Experimentally, Li3Al2 (R-3m) has a = 4.508, c = 14.259 Å. PBE gives Li3Al2 (R-3m, #166) a ρ of 1.529 g/cc, an average nearest-neighbor distance of 2.735 Å, a lattice constant a of 4.459 Å, a c lattice constant of 14.15 Å and a mean Al-site bond distance (CN = 14) of 2.940 Å.
PBE gives SrCd2CO (P3m1) a calculated E_gap of 0.00 eV.
PBEsol gives PbSi5 (P3m1, #156) (remark: without LO-TO splitting) a highest-frequency Γ mode without LO–TO splitting of 475 cm-1.
PET-MAD-S 1.6 (machine-learned potential) predicts that Pb7S2Se5 (C2/m, #12) (remark: without LO-TO splitting) has a highest-frequency Γ mode without LO–TO splitting of 196 cm-1.
PBEsol gives Tl2PbSnIBr5 (Pmmm, #47) a volume of 39.4 Å^3/atom.
Measurements on NiMn (P4/mmm) find a volume of 11.89 Å³/atom (diffraction). PBE predicts that NiMn (R-3m, #166) has a volume of 10.8 Å^3/atom.
MACE-MPA-0 (machine-learned potential) gives NaMo6Se8 (R-3) (+1% biaxial strain in the (10-10) plane) an energy relative to the unstrained structure of 0.931 meV per atom and an average in-plane normal stress (+ tensile, − compressive) of 0.682 GPa.
PET-OMAD-S+D3(BJ) (machine-learned potential) gives WMo3S8 (P-6m2, #187) (remark: without LO-TO splitting) a highest-frequency Γ mode without LO–TO splitting of 470 cm-1.
PET-OMAD-S (machine-learned potential) predicts that Cs2SnGeI6 (P4/m) (-1% uniaxial strain along [100]) has a volume of 42.2 Å^3/atom.
PBEsol gives Pb2ZrTiO6 (Fm-3m, #225) (remark: doubtful) an electron effective mass of 0.71 mₑ.
LDA predicts that W2SSeTe2 (P3m1, #156) (+3% biaxial strain in the (0001) plane) (remark: without LO-TO splitting) has a highest-frequency Γ mode without LO–TO splitting of 371 cm-1.
PBE+D3 gives PbIn4Te7 (P-3m1, #164) a calculated E_gap of 0.00 eV.
LDA predicts that CdSnS3 (R3m, #160) (+3% uniaxial strain along [1-100]) has a volume of 20.8 Å^3/atom.
PBE gives AgBr (F-43m) (+1% biaxial strain in the (001) plane) a minimum optical phonon frequency ω_min at the Γ point (imaginary modes negative) of 93.10 cm-1.
HSE06@PBE gives Mo4S5Se3 (P3m1, #156) a calculated E_gap of 0.97 eV.
PBEsol gives GdLaPd4 (F-43m) a magnetic moment per atom of 1.17 μB/atom.
PBEsol predicts that L11 NiCu has a lattice constant a of 2.473 Å, a c lattice constant of 12.20 Å, a ρ of 9.422 g/cc, an average nearest-neighbor distance of 2.473 Å, a minimum first-shell distance around Ni of 2.473 Å and a maximum distance from Ni to its first-shell neighbors of 2.485 Å.
PBEsol gives SnSe (Fm-3m, #225) (on the lattice of SnS) an average nearest-neighbor distance of 2.869 Å and a mean Se-site bond distance (CN = 6) of 2.869 Å.
PBEsol predicts that MgY2Ge2 (P4/mbm, #127) (+1.5% biaxial strain in the (100) plane) has a c lattice constant of 4.252 Å, a ρ of 5.208 g/cc, an average nearest-neighbor distance of 2.750 Å, a minimum first-shell distance around Mg of 2.826 Å, a maximum distance from Mg to its first-shell neighbors of 2.895 Å and a relative change in the (100) interplanar spacing of -1.023 %.
Tersoff (force field) predicts that GeSi3 (P-4m2) (+3% biaxial strain in the (100) plane) has a minimum optical phonon frequency ω_min at the Γ point (imaginary modes negative) of 208.0 cm-1.
rev-vdW-DF2 gives O3-NaScO2 (+1.5% biaxial strain in the (0001) plane) an energy relative to the unstrained structure of 5.119 meV per atom and an average in-plane normal stress (+ tensile, − compressive) of 4.576 GPa.
PBEsol gives TiBiFe2O6 (R3) (remark: not the ground state) a total density of states (TDOS) at EF of 0.720 states/eV per atom, a spin polarisation of the electronic states near the Fermi level of -100 % and a largest single-site spin moment (m_max) of 3.797 μ_B.
In experiments on Na2CdPb (F-43m), the volume is 25.22 Å³/atom (diffraction). PET-OMat-S (machine-learned potential) gives Na2CdPb (F-43m, #216) a volume of 26.5 Å^3/atom.
In experiments on BaTiO3 (Pm-3m), a = 3.98 Å (E2_1 (perovskite type), listed as cubic, diffraction) and the density is 6.017 g/cm³ (cubic, above 393 K). PBE predicts that cubic BaTiO3 (Pm-3m) has a lattice constant a of 4.020 Å, a ρ of 5.959 g/cc, an average nearest-neighbor distance of 2.177 Å, a minimum first-shell distance around Ba of 2.843 Å and a maximum distance from Ba to its first-shell neighbors of 2.843 Å.